Simulation summary

Formula; Symmetry; Case; Method; Remark; Result; measured
Pt3PdSe3Te; #6; -; DFT-PBEsol; -; volume 22.5 Å³/atom; -
Au6GaAlF12; R-3m; -; PET-MAD-S 1.6 (machine-learned potential); without LO-TO splitting; top optical phonon 611 cm-1; -
CsCl-type SiCo; Pm-3m; -; MACE-MPA-0 (machine-learned potential); doubtful: the cell is unstable against strain in DFT; bulk modulus 264 GPa; SiCo (P213): bulk modulus 207 GPa
ordered Zr0.25Hf0.75O2; #8; -; SevenNet-l3i5 (machine-learned potential); -; volume 14.3 Å³/atom; -
LiPSe2; #9; -; r2SCAN+D3(BJ); -; "shear modulus (Hill average) 17.78 GPa; Young's modulus (Hill average) 43.58 GPa; Poisson's ratio (Hill average) 0.226; longitudinal speed of sound in a polycrystal 3.596 km/s; transverse speed of sound in a polycrystal 2.141 km/s"; -
rhodochrosite (MnCO3); -; uniaxial strain ε = +1% along [11-20]; DFT-PBE; -; net moment 0.00 μB/atom; -
NbTa2K3O9; #123; under +4.5% shear between [100] and [001]; DFT-PBEsol; -; lowest optical phonon at the zone centre (negative if imaginary) -170.5 cm⁻¹; -
Zn3STe2; #21; (001) in-plane biaxial strain of +2.4%; AM05; -; "hole mass (harmonic mean over directions) 0.222 m_e; energy relative to the unstrained cell 6.124 meV/atom; mean in-plane stress, positive in tension 1.638 GPa"; -
La2S2Te; #164; -; DFT-PBE; without LO-TO splitting; top optical phonon 242 cm-1; -
K3Cl2I; #187; at p = 4 GPa; DFT-PBE; -; mean electron mass 0.43 m_e; -
LiH; Fm-3m; -1.6% uniaxial strain along [111]; DFT-PBEsol; -; "mean electronic relative permittivity 4.747; long-wavelength refractive index (mean over directions) 2.179; birefringence (extraordinary less ordinary index) 0.001; lowest optical phonon at the zone centre (negative if imaginary) 633.0 cm⁻¹"; unstrained LiH (Fm-3m): electronic permittivity 3.6 (low temperature), refractive index 1.9847 (at 589.2 nm, 298 K, prism refraction)
PbTl2C2; P-3m1; -; rev-vdW-DF2; -; energy of formation 1.48 eV/atom; -
ordered Sn0.5Si0.5Ge2Pb; #38; (010) in-plane biaxial strain of +1.5%; DFT (LDA); doubtful: the average over energy may be far from the value at the Fermi level itself, and can even change the other way; density of states within about 0.2 eV of the Fermi level 0.074 states/eV per atom; -
CdPb2SeTe2; #107; +3% equibiaxial strain in (001), other strain components zero; DFT-PBE; -; "energy relative to the unstrained cell 16.04 meV/atom; mean in-plane stress, positive in tension 2.555 GPa"; -
W2Ni; #225; -; DFT-PBE; -; energy of formation 0.78 eV/atom; -
TiNF; F-43m; -; GW (G₀W₀@PBE); -; computed smallest direct gap 3.368 eV; -
ordered GeS0.5Te0.5; #8; (100) in-plane biaxial strain of -3%; DFT-PBE; doubtful: the gap is so narrow that the bands may be crossed or inverted; computed band gap 0.11 eV; -
Al3CuLa; #107; -; PET-MAD-S 1.6 (machine-learned potential); -; energy of formation -0.51 eV/atom; -
rutile SnO2; #136; -; DFT-PBE; -; volume 12.5 Å³/atom; volume 11.91 Å³/atom (diffraction)
β-cristobalite SiO2; #122; at p = 7.5 GPa; HSE06@PBE; -; computed smallest direct gap 8.400 eV; SiO2 (P42/mnm) at ambient pressure: optical gap 8.75 eV (single crystal, 290 K, optical absorption threshold)
SrTiI2; P-3m1; -; DFT-PBEsol; -; "density 5.870 g/cm³; mean distance to the nearest neighbour 2.975 Å; lattice constant a 3.812 Å; lattice constant c 8.750 Å; mean distance from the Ti site to its 6 nearest neighbours 2.834 Å"; -
ordered Hf0.25Zr0.25Ti0.5N; #8; uniaxial strain ε = +3% along [010]; DFT-r2SCAN; -; density of states within about 0.2 eV of the Fermi level 0.397 states/eV per atom; -
TiGeSi; F222; -; SevenNet-l3i5 (machine-learned potential); -; volume 15.0 Å³/atom; -
ordered GeS0.6Te0.4; #166; -; DFT-PBEsol; -; volume 21.6 Å³/atom; -
GaN; P63/mmc; -; GFN1-xTB (tight binding); -; volume 11.3 Å³/atom; GaN (P63mc): volume 11.52 Å³/atom (diffraction)
Pd4GeSi3; Pm; +3.6% biaxial strain in the (001) plane, other dimensions held; LAK; -; computed band gap 0.00 eV; -
ordered Ti0.4Zr0.6N; #166; -; DFT-PBE; -; "density 6.560 g/cm³; mean distance to the nearest neighbour 2.223 Å; lattice constant a 3.160 Å; lattice constant c 38.59 Å; mean distance from the Ti site to its 6 nearest neighbours 2.176 Å"; -
HfSnSi2O8; I-4m2; on the lattice of HfGeSi2O8; DFT-PBE; -; hole mass (harmonic mean over directions) 2.072 m_e; -
Nb2BiSbS4; #164; (0001) in-plane biaxial strain of -0.5%; DFT-PBE; -; "lattice constant a 3.369 Å; lattice constant c 17.45 Å; density 6.242 g/cm³; mean distance to the nearest neighbour 2.567 Å; shortest distance from Sb to its first shell of neighbours 2.773 Å; longest distance from Sb to its first shell of neighbours 2.773 Å"; -
Bi2O2Te; R-3m; on the lattice of Bi2O2Se; PBE+D3(BJ); -; "mean distance to the nearest neighbour 2.475 Å; mean distance from the Te site to its 6 nearest neighbours 3.167 Å"; -
BiSbTe3; #160; uniaxial [1-100] strain of +1.5%, laterally clamped; PBE+D3(BJ); -; "energy relative to the unstrained cell 1.728 meV/atom; uniaxial stress, positive in tension 1.121 GPa"; -
2H-SiC; #186; +1.5% equibiaxial strain in (0001), other strain components zero; LAK; -; computed smallest direct gap 4.732 eV; unstrained SiC (cubic, F-43m): smallest direct gap 6.0 eV (300 K)